Computed values

When the cesium lead chloride Cs$_{2}$PbCl$_{4}$ [C2/m] is calculated with N12 (remark: doubtful: it relaxed to a cell whose proportions differ from the given one's by over 8%), the volume per atom is 37 A^3/atom.
We ran DFT-PBEsol on LuSc$_{5}$Se$_{4}$Te$_{4}$ [P$\bar{1}$] and found that its volume per atom is 25 A^3/atom.
When the scandium zinc silicide Sc$_{6}$Zn$_{5}$Si [Cmmm] is calculated with N12, the volume per atom is 18 A^3/atom.
When the vanadium gallium germanide V$_{2}$GaGe [P6$_{3}$/mmc] is calculated with DFT (r2SCAN), the volume per atom is 16 A^3/atom.
Experimentally, unstrained CaMoO4 (I41/a) has a volume of 12.98 Å³/atom (diffraction). When scheelite-type CaMoO$_{4}$ (biaxial ε$_{∥}$ = -2%, (001) plane) is calculated with SevenNet-0 (machine-learned potential), the volume per atom is 13 A^3/atom.
When the titanium niobium telluride Ti$_{2}$NbTe$_{4}$ [C2/m] is calculated with DFT (r2SCAN), the volume per atom is 25 A^3/atom.
In the lab, P2O5 (Pnma) shows a volume of 11.50 Å³/atom (233 K, diffraction). We ran DFT-PBEsol on P$_{2}$O$_{5}$ [C2/c] and found that its volume per atom is 11 A^3/atom.
When MgZnLa2In2 [Immm] is calculated with DFT (r2SCAN), the volume per atom is 28 A^3/atom.
We ran r2SCAN-L on Ga2SiSe [Pmm2] and found that its volume per atom is 23 A^3/atom.
We ran DFT (r2SCAN) on UPd2Ga2 [I4/mmm] and found that its volume per atom is 19 A^3/atom.
We ran LAK on YPd2Ge2 [I4/mmm] and found that its volume per atom is 19 A^3/atom.
When the Eu-Au compound EuAu [Cmcm] is calculated with DFT (r2SCAN), the volume per atom is 27 A^3/atom.
We ran DFT (r2SCAN) on the Ba-Ag-Pd compound BaAg$_{2}$Pd [Cmcm] (biaxial ε$_{∥}$ = -1.6%, (100) plane) and found that its volume per atom is 24 A^3/atom.
When the lutetium iron silicide LuFeSi [P$\bar{6}$2m] is calculated with DFT (r2SCAN) (remark: doubtful), the volume per atom is 17 A^3/atom.
When Sc2IrNi2Pt [C2/c] is calculated with HISS, the volume per atom is 15 A^3/atom.
When the Y-Hf-Rh compound Y$_{4}$HfRh$_{5}$ [P4/mmm] is calculated with MACE-MPA-0 (machine-learned potential), the volume per atom is 20 A^3/atom.
When Ba2CoB2O6 [R-3m] (+3.6% biaxial strain in the (0001) plane) is calculated with DFT-PBEsol, the volume per atom is 13 A^3/atom.
We ran WC on the Nb-V-Mn compound Nb$_{2}$VMn$_{3}$ [P6$_{3}$/mmc] (120° spin structure) (remark: doubtful) and found that its volume per atom is 13 A^3/atom.
We ran r2SCAN+rVV10 on the scandium gallium carbide ScGa$_{3}$C$_{3}$ [P6$_{3}$/mmc] and found that its volume per atom is 12 A^3/atom.
When AgNSiO [Cmcm] is calculated with rVV10, the volume per atom is 18 A^3/atom.
We ran DFT (r2SCAN) on Sc$_{2}$Se$_{2}$Te [Immm] and found that its volume per atom is 27 A^3/atom.
We ran hybrid DFT (HSE06) on the strontium cadmium germanide SrCd$_{4}$Ge$_{3}$ [P4/mmm] and found that its volume per atom is 24 A^3/atom.
We ran DFT (r2SCAN) on MgCdGe$_{2}$As$_{4}$ [C2] (C2-type ordering) and found that its volume per atom is 25 A^3/atom.
Measurements on unstrained ZrFe2 (Fd-3m) find a volume of 14.83 Å³/atom (diffraction). When C15 ZrFe2 [Fd-3m] (-0.5% biaxial strain in the (001) plane) is calculated with DFT-PBEsol, the volume per atom is 14 A^3/atom.
We ran OFR2 on NpAsSe [P4/nmm] and found that its volume per atom is 22 A^3/atom.
When Heusler ScPd$_{2}$Pb is calculated with MS1, the volume per atom is 18 A^3/atom.
We ran SOGGA on the titanium tungsten germanide Ti$_{2}$WGe$_{2}$ [P4/mbm] and found that its volume per atom is 15 A^3/atom.
We ran PET-OMat-S (machine-learned potential) on the tin lead cadmium sulfide Sn$_{2}$PbCdS$_{4}$ [Cmmm] and found that its volume per atom is 24 A^3/atom.
When AlBN$_{2}$ [P3m1] (biaxial ε$_{∥}$ = +0.75%, (0001) plane) is calculated with DFT (LDA), the volume per atom is 8 A^3/atom.
Experimentally, C7H3ClN2O2 (P-1) at ambient pressure has a volume of 12.91 Å³/atom (294 K, diffraction). We ran rVV10 on C$_{7}$H$_{3}$ClN$_{2}$O$_{2}$ [P$\bar{1}$] (external pressure of 3 GPa) and found that its volume per atom is 11 A^3/atom.
We ran DFT (r2SCAN) on the iridium cobalt lead oxide IrCoPbO$_{6}$ [P$\bar{3}$1m] (remark: doubtful: the cell may not be fully relaxed) and found that its volume per atom is 11 A^3/atom.
When CoNi3Ge2 [P3m1] is calculated with PET-OMat-S (machine-learned potential), the volume per atom is 12 A^3/atom.